| Crystal | Space group | System | Method | Remark | Result | measured |
|---|---|---|---|---|---|---|
| CdPSb | I212121 | - | DFT (PBEsol) | - | elastic Debye temperature 217.5 K | - |
| MgPbSSe | C2/m | - | HSE06 hybrid DFT | - | calculated smallest direct gap 1.623 eV | - |
| AlHf3In2 | P4/mmm | - | r2SCAN+SOC | - | formation energy -0.3 eV/atom | - |
| Cd3LiPt4 | I4/mmm | - | DFT (PBEsol) | - | volume 16 Å³/atom | - |
| Al2AuPt | Fm-3m | - | vdW-DF-cx | - | calculated band gap 0.0 eV | - |
| Cd2Mg3Te6Zn | P3m1 | - | optB86b-vdW | doubtful: it includes the strain energy of another functional's geometry | formation energy -0.6 eV/atom | - |
| ordered Ga0.4Al0.6As | I-4m2 | - | HSE06 hybrid DFT | - | calculated band gap 2.0 eV | - |
| La2AuSb | P4/mmm | - | DFT (PBEsol) | - | elastic Debye temperature 175.3 K | - |
| Ga2LaNiZn | I-4m2 | - | HSEsol | without LO-TO splitting | highest zone-center phonon 238 cm-1 | - |
| Br2ISc | Cmcm | - | HSE06 hybrid DFT | - | calculated smallest direct gap 2.499 eV | - |
| PbSb2O6-type CaSb2O6 | P-31m | -4.5% biaxial strain in the (0001) plane | HSE06@PBE | - | calculated band gap 5.4 eV | unstrained CaSb2O6 (P-31m): band gap 5.0 eV (powder, optical) |
| TaNb5Fe2 | I4/mmm | - | MS-PBEl | - | magnetic moment 0.2 μB/atom | - |